Calculations on Ag2MgSiOSe3 (Cm, no. 8) with HSE06 yield a calculated direct gap Eg,dir of 1.348 eV.
Calculations on BiInSb2O8 (I-4, no. 82) with mBJ yield a calculated direct gap Eg,dir of 3.533 eV.
Calculations on Zr2Y2Se7 (C2/m, no. 12) with HSE06 yield a calculated direct gap Eg,dir of 1.926 eV.
With r2SCAN, we obtain for ZnTl2F4 (I4/mmm, no. 139) (+2% biaxial strain in the (001) plane) a calculated direct gap Eg,dir of 4.105 eV.
With HSE06, we obtain for TiCdO3 (Pnma, no. 62) (+1.6% uniaxial strain along [001]) a calculated direct gap Eg,dir of 3.674 eV and a median of the optical transition energies of 6.868 eV. In experiments on unstrained TiCdO3 (Pnma), the band gap is 2.8 eV (powder, diffuse reflectance).
Calculations on 2H-WS2 (P63/mmc, no. 194) with rev-vdW-DF2 yield a calculated direct gap Eg,dir of 1.803 eV. Experiment gives it a smallest direct gap of 2.0 eV (300 K, A exciton transition energy, exciton binding not added).
With revPBE0, we obtain for BiNS2F6 (Cmmm, no. 65) (+0.75% shear strain between [100] and [010]) a calculated direct gap Eg,dir of 3.692 eV.
Calculations on C9Cl5N (P-1, no. 2) with HSE06+D3 yield a calculated direct gap Eg,dir of 3.467 eV.
With HSE06, we obtain for La2SiO5 (C2/c, no. 15) a calculated direct gap Eg,dir of 5.566 eV and a directional harmonic mean hole mass ⟨1/mh*⟩⁻¹ of 1.968 m_e.
Calculations on ordered Cd0.75Hg0.25S (Amm2, no. 38) (-1.5% biaxial strain in the (010) plane) with DD-PBE0 yield a calculated direct gap Eg,dir of 1.644 eV and a median of the optical transition energies of 6.330 eV.
With HSE06, we obtain for Cu2CaGeSe4 (I-4, no. 82) a calculated direct gap Eg,dir of 1.518 eV and a median of the optical transition energies of 5.607 eV.
With rSCAN, we obtain for C8H6N2O2S4 (P-1, no. 2) (at 4 GPa) a calculated direct gap Eg,dir of 0.993 eV.
Calculations on C6H2B2Cl2Se4 (P-1, no. 2) (at 2 GPa) with GW (G0W0@PBEsol) yield a calculated direct gap Eg,dir of 4.348 eV.
With LDA, we obtain for C6H10BrNO2 (P-1) a calculated direct gap Eg,dir of 4.473 eV.
With PBEsol0, we obtain for titanite-type CaGe2O5 (C2/c, no. 15) (+1.8% shear strain between [100] and [010]) a calculated direct gap Eg,dir of 5.306 eV.
Calculations on Al2SSe2 (Cc, no. 9) with HSE06 yield a calculated direct gap Eg,dir of 3.719 eV and a directional harmonic mean hole mass ⟨1/mh*⟩⁻¹ of 1.468 m_e.
With PBEsol, we obtain for ZnTe (P6422, no. 181) (-3.6% biaxial strain in the (11-20) plane) a calculated direct gap Eg,dir of 0.320 eV. In the lab, unstrained ZnTe (F-43m) shows a band gap of 2.26 eV (bulk).
Calculations on C4H8N2O2Se (P-1) (-3% uniaxial strain along [010]) with LDA yield a calculated direct gap Eg,dir of 2.424 eV.
Calculations on ordered KAuSe0.5S2.5 (C2, no. 5) with revM11 yield a calculated direct gap Eg,dir of 7.688 eV.
With B3LYP, we obtain for CF4 (C2/c, no. 15) a calculated direct gap Eg,dir of 12.10 eV.
With rMS-RPBEl, we obtain for BiSe2 (C2/m) a calculated direct gap Eg,dir of 0.920 eV.
Calculations on BiTiPbNaO6 (F-43m, no. 216) with DD-r2SCANH yield a calculated direct gap Eg,dir of 2.718 eV.
With TASK, we obtain for SiCl4 (I-43m) (at 1 GPa) a calculated direct gap Eg,dir of 7.825 eV.
Calculations on AlWO4 (C2/m, no. 12) with LDA yield a calculated direct gap Eg,dir of 1.106 eV.